DFT results

r²SCAN+rVV10 run on LaAuGa₆ intermetallic (P4/mmm), -2% equibiaxial strain in (100) finished: calculated electronic band gap = 0.00 eV
N12 run on tin lead silicide (Sn₂Pb₃Si₃) (Amm2) finished: calculated electronic band gap = 0.00 eV
DFT (LDA) run on copper(I) chromite (Cmcm), ε_[100] = +1.5%, uniaxial finished: calculated electronic band gap = 1.07 eV; vs measured: unstrained CuCrO2 (R-3m): band gap = 3.2 eV
DFT (PBEsol) run on indium gallium aluminum arsenide (InGa₂AlAs₄) (Amm2), ε_[100] = -3%, uniaxial finished: calculated electronic band gap = 0.20 eV
DFT (LDA) run on indium gallium aluminum phosphide (InGaAl₂P₄) (Amm2) finished: calculated electronic band gap = 1.27 eV
hybrid DFT (HSE06) run on CsAg (Pm-3m) finished: calculated electronic band gap = 0.00 eV
B3PW91 run on InGaN2 (P-4m2) finished: calculated electronic band gap = 1.70 eV; vs measured: In0.5Ga0.5N (alloy, wurtzite, P63mc): band gap = 1.75 eV (film, 295 K, optical absorption)
GW (G₀W₀@HSE06) run on scandium indium aluminum nitride (Sc₂InAl₃N₆) (Pm) finished: calculated electronic band gap = 3.03 eV
vdW-DF3-opt2 run on CdBe₂S₂Se (Imm2) finished: calculated electronic band gap = 1.63 eV
rVV10 run on H2AlBr5 (P1) finished: calculated electronic band gap = 3.71 eV
hybrid DFT (HSE06) run on Pd₂Ni₄ZnCd₅ intermetallic (I4/mmm), P = 1.5 GPa finished: calculated electronic band gap = 0.00 eV
HISS run on Ba₂CdB₂O₆ (C2/m) finished: calculated electronic band gap = 6.06 eV
hybrid DFT (HSE06) run on CuCdAlS3 (Cm), +2% biaxial strain in the (001) plane finished: calculated electronic band gap = 1.90 eV
DD-r²SCANH run on scandium sulfide (ScS₂) (C2/m) finished: calculated electronic band gap = 2.48 eV
HLE17 run on CaZrCo₂ intermetallic (P4/mmm) finished: calculated electronic band gap = 0.00 eV
hybrid DFT (HSE06) run on cobalt silicide (Co₃Si) (P6₃/mmc), +3% equibiaxial strain in (101̄0) finished: calculated electronic band gap = 0.00 eV; vs measured: unstrained Co3Si (phase not stated): band gap = 0 eV (metallic, no gap)
DFT (r2SCAN) run on cesium palladium telluride (Cs₂PdTe₂) (Immm) finished: calculated electronic band gap = 1.00 eV
PBEsol+DMFT run on CoCuSn₂ intermetallic (I4̄m2) finished: calculated electronic band gap = 0.00 eV
GW (G₀W₀@PBE) run on iron disilicide (Fm3̄m), -1% equibiaxial strain in (111) finished: calculated electronic band gap = 0.00 eV; vs measured: unstrained FeSi2 (β, Cmce): band gap = 0.87 eV (pseudo-direct, approximate)
DFT (PBEsol) run on ZnCdAs₂P₂ (P1) finished: calculated electronic band gap = 0.62 eV
DFT (LDA) run on zirconium molybdenum carbide (ZrMo₃C₄) (I4/mmm) finished: calculated electronic band gap = 0.00 eV
BEEF-vdW run on PdNi₂AgSn₂ intermetallic (Cmmm), +2.4% equibiaxial strain in (100) finished: calculated electronic band gap = 0.00 eV
LDA (VWN) run on magnesium niobium silicide (MgNb₂Si₂) (P4/mbm), fixed MgMo₂Si₂ cell finished: calculated electronic band gap = 0.00 eV
hybrid DFT (HSE06) run on Ni2In-type barium difluoride finished: calculated electronic band gap = 7.99 eV; vs measured: BaF2 (Fm-3m): band gap = 10.5 eV